- VMo₇PdAu₃ (P2/m): r2SCAN meta-GGA enthalpy of formation -0.02 eV atom⁻¹
- Sc3InO6 (Pcca): HSE06 hybrid DFT enthalpy of formation -3.19 eV atom⁻¹
- Cs₃TiF₇ (P4/mbm), face: (0 0 1): r2SCAN+rVV10 average surface energy γ_avg of the Wulff particle 0.31 J/m2, proportion of the equilibrium particle surface occupied by the dominant facet type 40 %, Wulff shape flatness 1, Wulff shape elongation 1.4, sphericity of the Wulff shape 0.93, ΔEf (5 nm particle) -3.428 eV atom⁻¹
- Ag₇Au₈As (I4/mmm): r2SCAN meta-GGA G 24 GPa, E-modulus 68 GPa
- CaCu5V2O12 (P21/m): r2SCAN meta-GGA atomic volume 11.5 Å3/atom
- Ag2UW2O10 (Pnma): r2SCAN meta-GGA enthalpy of formation -2.16 eV atom⁻¹
- TiSi (titanium monosilicide) (I4₁/amd): r2SCAN meta-GGA G 96 GPa, E-modulus 238 GPa [measured: TiSi (Pnma): Young's modulus 264 GPa (polycrystal, nanoindentation at 50 mN)]
- Sr₆Bi₂Se₃ (C2/m): r2SCAN meta-GGA G 17 GPa, E-modulus 41 GPa